How well do first-principles methods describe KNiGa2(PO4)3·2H2O (C2/c)?

### Volume
| source | value | notes |
|---|---|---|
| experiment | 11.28 Å³/atom | 150 K, diffraction |
| r2SCAN+U | 11.31 Å³/atom | calculated |